Computed values

When the (11-20) surface of Hf2CN (R-3m) (8.1 Å film) is calculated with DFT-PBEsol, the vacuum work function is 3.31 eV.

When the (11-20) surface of 2H-ScCuO2 (P63/mmc) (4.9 Å film) is calculated with DFT-PBE, the mean nearest-neighbour distance is 1.888 Å, the film thickness measured between the outermost atomic centers is 3.112 Å and the shortest nearest-neighbor distance is 1.833 Å.

When a neutral O monovacancy in brucite H2MgO2 (45-atom cell) is calculated with r2SCAN+rVV10, the average nearest-neighbor outward relaxation at the defect site is -0.922 Å and the displacement d_max of the most displaced host atom is 0.922 Å.

We ran DFT (LDA) on a neutral Sb monovacancy (site 2 of 2) in PbSb4Te7 (P-3m1) (36-atom cell, from the pure elements) and found that its formation energy is 1.72 eV.

We ran DFT-PBEsol on a neutral Cd antisite on the Hg site in CdHgSnS4 (I-4) (35-atom cell) and found that its average nearest-neighbor outward relaxation at the defect site is -0.030 Å and its displacement d_max of the most displaced host atom is 0.032 Å.

We ran DFT-PBE on the (100) surface of Cs2PdI6 (I4/mmm) (4.6 Å film) and found that its E_vac − E_VBM is 5.71 eV.

We ran DFT (LDA) on Pt3TeSe5 (Cm) (remark: doubtful) and found that its electronic density of states near the Fermi level (within about 0.4 eV) is 0.301 states/eV per atom.

When massicot (plumbous oxide) is calculated with HSE06+D3(BJ), the theoretical minimum direct band gap is 3.234 eV. In the lab, PbO (P4/nmm) shows a smallest direct gap of 2.84 eV (300 K, optical absorption).

When Cs4NaAgTa2S8 (F222) is calculated with DFT-PBE (remark: doubtful: it includes the strain energy of another functional's geometry), the energy of mixing ΔE_mix (reference states: Cs2AgTaS4 and Cs2NaTaS4, both in space group Fddd) is 13.56 meV atom⁻¹.

When the (111) surface of NiSi2 (Fm-3m) (9.3 Å film) is calculated with DFT (LDA), the electronic density of states near the Fermi level (within about 0.2 eV) is 0.349 states/eV per atom.

When Ga7PAs4Sb2 (Cm) is calculated with DFT (r2SCAN), the a-axis lattice constant is 7.071 Å, the cell parameter along the b axis is 4.082 Å and the unit-cell edge length c is 23.48 Å.

When a neutral C monovacancy in GeSi2C2Sn (I-4m2) (30-atom cell) is calculated with DFT (r2SCAN), the electronic density of states near the Fermi level (within about 0.4 eV) is 0.178 states/eV per atom.